DFT results

At the r²SCAN level, LaIr$_{3}$B$_{2}$ (P6/mmm, #191) (spin-unpolarized) shows a volume of 13.9 Å^3/atom. As measured, LaIr3B2 (P6/mmm) has a volume of 13.82 Å³/atom (diffraction).
According to r²SCAN, MgTi$_{2}$Pd$_{2}$ (I4/mmm, #139) has a magnetic moment per atom of 0.00 Bohr magnetons per atom.
According to r²SCAN, Ni$_{2}$Au$_{7}$P (P-6m2, #187) (spin-unpolarized) has an E$_{f}$ of -0.10 eV per atom.
At the r²SCANh level, CsInSe2 (I4/mcm) shows a volume of 33.8 Å^3/atom.